First-principles data

θ-Al2Cu (space group I4/mcm), -1.2% (100) biaxial strain by r2SCAN+D3(BJ) -> cell volume per atom 13.9 Å³ per atom [lab value: unstrained Al2Cu (I4/mcm): volume = 14.96 Å³/atom (diffraction)]